Computed values

CuNi₂Co (No. 12), (001)-plane biaxial strain: -2%
functional: PET-OMat-S (machine-learned potential)
total energy per atom referenced to zero strain: 8.425 meV per atom
average of the two in-plane principal stresses (tension taken as positive): -6.362 GPa

Hf₂SrBaO₆ (No. 123)
functional: GGA-PBE
electron band mass: 0.49 m0

Al₂YScO₆ (No. 155)
functional: GGA-PBE
calculated direct band gap: 4.079 eV

beta-silicon nitride (No. 176), at a pressure of 4 GPa, P63 starting geometry
functional: PBEsol0
calculated bandgap energy: 6.48 eV
measured: Si3N4 (c (cubic), Fd-3m) at ambient pressure: band gap = 4.8 eV

ordered PtGe₀.₅Si₀.₅ (No. 11), at the lattice parameters of Ni₂GeSi
functional: MS2
calculated bandgap energy: 0.00 eV

alpha-mercury(II) iodide (No. 137), +2.4% (001) biaxial strain, out-of-plane dimension fixed
functional: PBEsol0
calculated bandgap energy: 2.56 eV
measured: unstrained HgI2 (red tetragonal, P42/nmc): band gap = 2.1 eV (300 K)

CeOTe (F-43m)
functional: GGA-PBE
remark: doubtful
electron band mass: 3.63 m0

GeS₂ (germanium(IV) sulfide) (No. 205), at the lattice parameters of SnS₂
functional: r²SCAN
DOS near EF (about ±0.4 eV): 0.656 states/eV per atom

Al₂CoRh (No. 12)
functional: GGA-PBEsol
remark: not the ground state; without LO-TO splitting
maximum zone-center phonon frequency (no LO-TO splitting): 384 1/cm

Pd₂BaP₂ (No. 139), initial symmetry I4/mmm
functional: GGA-PBEsol
S-wave velocity of the polycrystalline material: 2.632 km/s
Debye temperature derived from elastic moduli: 331.9 K

NiSi (nickel monosilicide) (No. 59), -1.2% [010] uniaxial strain
functional: GGA-PBE
mean atomic volume: 11.7 Å³/atom
measured: unstrained NiSi (Pnma): volume = 12.15 Å³/atom (diffraction)

TiPdSi2 (P21/m), +1.2% biaxial strain in the (100) plane
functional: PET-OMAD-S (machine-learned potential)
mean atomic volume: 14.7 Å³/atom

Mn (I-43m)
functional: GGA-PBE
remark: doubtful
DOS near EF (about ±0.4 eV): 1.246 states/eV per atom
electron spin polarization in an energy window around EF: 5.37 %
maximum site-projected spin moment: 2.803 Bohr magnetons
measured: ordered moment = 0.5 μB (α (A12), for Mn, 24g1 site)

ordered In₀.₅Al₀.₅N (No. 166), (0001)-plane biaxial strain: +1%
functional: GGA-PBEsol
static dielectric constant κ: 31.2

InScSi₂O₇ (No. 5)
functional: LDA
mean atomic volume: 11.4 Å³/atom

Hf2ZrTiO8 (Cmmm)
functional: GGA-PBEsol
largest Zr–ligand distance in the first coordination shell: 2.104 Å